Simulation summary

Within r²SCAN+rVV10, CsCrICl2 [#63] is found to have an average volume per atom of 32.4 A^3/atom. Within DFT (r2SCAN), BaTiFeH6 [#187] is found to have an average volume per atom of 11.5 A^3/atom. RbAg3O2 [#66] was studied in DFT (r2SCAN), where its average volume per atom equals 23.3 A^3/atom. CoO [P42/mnm] was studied in r²SCAN+U, where its average volume per atom equals 12.5 A^3/atom. When CoO (Fm-3m) is measured, the volume is 9.71 Å³/atom (diffraction). Within r²SCANh, macedonite (lead titanate) is found to have an average volume per atom of 13.2 A^3/atom. Experimentally, it has a volume of 12.63 Å³/atom (diffraction). Within DFT (r2SCAN), ZrNb2Ni2B4 [#71] is found to have an average volume per atom of 10.8 A^3/atom. lithium metaborate (LiBO2) [#33] was studied in DFT (r2SCAN), where its average volume per atom equals 7.2 A^3/atom. Experiment gives LiBO2 (P21/c) a volume of 9.26 Å³/atom (diffraction). Within PBE+U, lithium iron(III) oxide (LiFeO2) [#122] is found to have an average volume per atom of 11.3 A^3/atom. Within DFT (r2SCAN), Cs2NiMnF6 [#166] is found to have an average volume per atom of 16.3 A^3/atom. Within r²SCAN+U, MnFeP2O7 [#1] is found to have an average volume per atom of 11.3 A^3/atom. CoCrO(PO4) [C2/c] was studied in PBE+U, where its average volume per atom equals 11.2 A^3/atom. Li2NiMoO4 [#15] was studied in r²SCAN+U, where its average volume per atom equals 9.4 A^3/atom. Within r²SCAN+rVV10, Bi2F9 [#148] is found to have an average volume per atom of 24.8 A^3/atom. Ba2ZrGeO6 [#225] was studied in hybrid DFT (HSE06), where its average volume per atom equals 13.1 A^3/atom. AuAlS2 [#122] was studied in DFT (r2SCAN), where its average volume per atom equals 20.8 A^3/atom. Within DFT (r2SCAN), LuCu3BeS4 [Pc] is found to have an average volume per atom of 16.9 A^3/atom. Ta9C8O2 [R-3m] was studied in r²SCAN+rVV10, where its average volume per atom equals 11.3 A^3/atom. CrNi6Si [#123] (NM calculation) was studied in DFT (r2SCAN), where its average volume per atom equals 10.5 A^3/atom. Within DFT (r2SCAN), MnPdGa [#194] is found to have an average volume per atom of 15.1 A^3/atom. Within DFT (r2SCAN), LaAuO2 [#166] is found to have an average volume per atom of 19.4 A^3/atom. Within r²SCAN+U, Fe4O(BO3)3 [#1] is found to have an average volume per atom of 11.6 A^3/atom. Within r²SCAN+rVV10, tetragonal bismuth oxyiodide [#129] is found to have an average volume per atom of 24.5 A^3/atom. In the lab, it shows a volume of 24.16 Å³/atom (diffraction). CsYMo2O8 [#164] was studied in hybrid DFT (HSE06), where its average volume per atom equals 21.9 A^3/atom. Cs4Cu4Se5 [#12] (NM calculation) was studied in DFT (r2SCAN), where its average volume per atom equals 30.3 A^3/atom. Within DFT (r2SCAN), Li2Mn3N3 [Pmmn] is found to have an average volume per atom of 11.5 A^3/atom. Within r²SCAN+rVV10, Na2TeI6 [#163] is found to have an average volume per atom of 38.4 A^3/atom. Fe2OF4 [#46] was studied in r²SCAN+U, where its average volume per atom equals 13.9 A^3/atom. Within DFT (r2SCAN), Fe7As [C2/m] is found to have an average volume per atom of 12.0 A^3/atom. Within DFT (r2SCAN), Ta3Ni6Ga2 [#166] (NM calculation) is found to have an average volume per atom of 13.0 A^3/atom. Within DFT-PBE, Sn3Se4 [#36] is found to have an average volume per atom of 29.9 A^3/atom. Within r²SCAN+rVV10, ZnSiTe3 [#54] is found to have an average volume per atom of 32.2 A^3/atom. Within r²SCAN+rVV10, TaI3Br [#8] is found to have an average volume per atom of 34.8 A^3/atom.